Li2SiF6 (P31c) by HSE06 -> calculated minimum vertical gap between the valence and conduction bands 10.69 eV, calculated density 2.77 g/cm^3, decomposition energy (negative if stable) 35 meV atom⁻¹ [experimental value: Li2SiF6 (hexagonal, P321): density 2.8 g/cm³]
trigonal Zr3O4S2 (P-3m1, #164) by r2SCAN -> cell volume per atom 15.4 Å³/atom
tetragonal Hf2CoH5 (I4cm, #108) by r2SCAN -> calculated density 10.84 g/cm^3, decomposition energy (negative if stable) 71 meV atom⁻¹, atomisation energy per atom 4.02 eV atom⁻¹, DOS at EF 0.24 per eV per atom
trigonal Li6Zn2Si (P-3m1, #164) by PBE -> calculated density 2.48 g/cm^3, atomisation energy per atom 2.04 eV atom⁻¹, DOS at EF 0.34 per eV per atom
orthorhombic SrFe2O3Cl2 (Immm, #71) by r2SCAN linear response, Monte Carlo -> Néel point calculated by the linear-response method 490 K
antiperovskite Ca3PbO (Pm-3m) by r2SCAN+rVV10 -> cell volume per atom 22.4 Å³/atom [experimental value: volume 22.77 Å³/atom (diffraction)]
orthorhombic CrMn2AlB4 (Pmmm, #47) by PBEsol -> cell volume per atom 8.3 Å³/atom
orthorhombic SrCaI3 (Cmc21, #36) by HSE06 -> calculated minimum vertical gap between the valence and conduction bands 1.25 eV